First-principles data

tetragonal Cu1 O1 (P42/mmc), (001) plane strained biaxially by -0.75% / DFT-LDA / electronic density of states near the Fermi level (within about 0.2 eV) 0.551 states/eV per atom / mean Fermi speed 3.054 10⁵ m/s / strain energy per atom 0.872 meV per atom / mean in-plane stress (negative in compression) -1.535 GPa
Fe5Pt2Ni3 (P2/m), at 8 GPa / DFT (PBEsol) / electronic density of states near the Fermi level (within about 0.2 eV) 0.654 states/eV per atom / spin polarization around the Fermi energy -30.95 % / largest local magnetic moment (spin contribution) 2.609 μB
fcc Au / PBE+D3(BJ) / electronic density of states near the Fermi level (within about 0.2 eV) 0.283 states/eV per atom / mean Fermi speed 13.44 10⁵ m/s / VRH shear modulus G 25.29 GPa / Young's modulus (Voigt–Reuss–Hill average) 72.17 GPa / C11 183.0 GPa / C12 155.2 GPa; vs experiment: shear modulus = 27.6 GPa (fcc, 293 K), Young's modulus = 80 GPa, C11 = 191 GPa (cubic, 298 K), C12 = 157 GPa (fcc)
tetragonal B1 Pd5 (I4/mmm), +2.4% strain along [110], no Poisson relaxation / WC / electronic density of states near the Fermi level (within about 0.2 eV) 0.724 states/eV per atom
Heusler MnNi2Sn (Fm-3m), +1% uniaxial strain along [110] / DFT (PBEsol) / electronic density of states near the Fermi level (within about 0.2 eV) 0.656 states/eV per atom / mean Fermi speed 4.354 10⁵ m/s / spin polarization around the Fermi energy -27.82 % / largest local magnetic moment (spin contribution) 3.468 μB / strain energy per atom 0.230 meV per atom / uniaxial stress (+ tensile, − compressive) 0.837 GPa
trigonal C1 Ge1 Pb2 (P3m1) / DFT (PBEsol) / electronic density of states near the Fermi level (within about 0.2 eV) 0.366 states/eV per atom
orthorhombic O4 Ru1 W1 (Cmmm), at p = 8 GPa / RPBE / electronic density of states near the Fermi level (within about 0.2 eV) 0.478 states/eV per atom
hexagonal Ag3 Sn1 (P-6m2), at p = 5 GPa / DFT (PBE) / electronic density of states near the Fermi level (within about 0.2 eV) 0.257 states/eV per atom / mean Fermi speed 12.42 10⁵ m/s
TiWAl4 (Amm2) / r2SCAN meta-GGA / electronic density of states near the Fermi level (within about 0.2 eV) 0.571 states/eV per atom
cubic Co1 O6 Pb2 Te1 (Fm-3m) / DFT (PBEsol) (remark: not the ground state) / electronic density of states near the Fermi level (within about 0.2 eV) 0.710 states/eV per atom / spin polarization around the Fermi energy -97.72 % / largest local magnetic moment (spin contribution) 2.526 μB; vs experiment: Co1 O6 Pb2 Te1 (monoclinic ordered double perovskite, P21/c): ordered moment = 2.43 μB (for Co, 5 K, neutron powder diffraction)
MoVP2I2 (P-6m2), at 1.5 GPa / DFT-LDA / electronic density of states near the Fermi level (within about 0.2 eV) 1.129 states/eV per atom / spin polarization around the Fermi energy 36.98 % / largest local magnetic moment (spin contribution) 1.120 μB
TiVZn6 (P4/mmm) / r2SCAN meta-GGA / electronic density of states near the Fermi level (within about 0.2 eV) 0.605 states/eV per atom
rhombohedral C2 Si1 Ta1 (R3m) / PBE+SOC / electronic density of states near the Fermi level (within about 0.2 eV) 0.379 states/eV per atom / mean Fermi speed 3.713 10⁵ m/s
hexagonal Cu1 La1 Pb1 (P63/mmc) / DFT (PBEsol) (remark: doubtful) / electronic density of states near the Fermi level (within about 0.2 eV) 0.286 states/eV per atom
hexagonal Pt1 Ru1 (P-6m2) / optB88-vdW / electronic density of states near the Fermi level (within about 0.2 eV) 1.456 states/eV per atom / mean Fermi speed 3.461 10⁵ m/s
rhombohedral Li1 Mn2 Ni1 Sb2 (R3m) / DFT (PBEsol) / electronic density of states near the Fermi level (within about 0.2 eV) 0.458 states/eV per atom / spin polarization around the Fermi energy -8.91 % / largest local magnetic moment (spin contribution) 3.769 μB